First-principles data

According to r2SCAN, Cs2PtI2Br2 (Pmm2) has a formation energy of -1.4 eV atom⁻¹.

According to r2SCAN, copper at the tungsten position (CuW) in scheelite-type barium tungsten oxide (site fraction 1/4) (remark: doubtful) has an energy of substitution of 13.1 eV.

According to LDA, BaIr2 intermetallic (P4332, cubic) has a N(E) within ~0.4 eV of E_F of 0.626 states/eV per atom.

At the HSE06 level, ordered In0.4Ga0.4Al0.2As (I-4m2, tetragonal) shows a calculated maximum bandgap in the neighbourhood of the Fermi energy of 1.076 eV and a calculated HOMO-LUMO energy gap ΔE_HL of 1.076 eV.

According to HSE06, fluorine at the chlorine position (FCl) in a sheet of OsO2Cl2 (site fraction 1/8) (remark: doubtful: the cells may be in different spin or electronic states, so their differences needn't come from the stated change) has a total spin moment per cell of 4.5 μB.

At the revPBE0 level, Cd3Zn3S2Te2Se2 (Pm, monoclinic) shows a calculated bandgap of 2.0 eV.

At the SevenNet-0 (machine-learned potential) level, a substitutional iron dopant (FePt) in face-centered cubic platinum (site fraction 1/27) shows an energy of substitution of -0.1 eV.

At the MEAM (force field) level, Fe3Co2Ni3 intermetallic (P3m1, trigonal) shows a compression modulus of 197 GPa.

As measured, Cd0.5Zn0.5S0.5Se0.5 (wurtzite, P63mc) has a band gap of 2.43 eV (film, 300 K, optical transmission). At the r2SCAN level, ordered Cd0.5Zn0.5S0.5Se0.5 (Pmn21, orthorhombic) shows a calculated maximum bandgap in the neighbourhood of the Fermi energy of 1.704 eV and a calculated HOMO-LUMO energy gap ΔE_HL of 1.704 eV.

According to HSE06, the (11-20) surface of Au4In2Sb (R-3m) (3.6 Å film) has a calculated bandgap of 0.0 eV.

According to LDA, a neutral missing copper atom (VCu) (10-fold site) in YNi4Cu8 intermetallic (C2/m, monoclinic) (26-site supercell) has a N(E) within ~0.4 eV of E_F of 0.651 states/eV per atom.

At the optB88-vdW level, La4P4SeS3 (Pmn21) (remark: doubtful: it includes the strain energy of another functional's geometry) shows an enthalpy of mixing ΔH_mix from the Pnma end members LaPS and LaPSe of 3.936 meV/atom.

At the PBEsol level, Y2SiGe2 (C2/m, monoclinic) shows a N(E) within ~0.4 eV of E_F of 0.325 states/eV per atom and an enthalpy of mixing ΔH_mix from the Immm end members Y2Ge3 and Y2Si3 of 15.40 meV/atom.

According to PBEsol, neutral interstitial argon (Ar_i) in chromium gallium selenide Cr2GaSe4 (Fd-3m, cubic) (28 atoms per supercell, pure elements as reference) has a formation energy E_f of 2.9 eV.

At the r2SCAN level, MgCd3TeSe3 (R3m) shows a formation energy of -0.9 eV atom⁻¹.

When undoped GeS2 (amorphous) is measured, the optical gap is 3.15 eV. At the mBJ level, Se substituting for Ge in GeS2 (P42/nmc) (1 in 8) shows a calculated maximum bandgap in the neighbourhood of the Fermi energy of 1.705 eV and a calculated HOMO-LUMO energy gap ΔE_HL of 1.705 eV.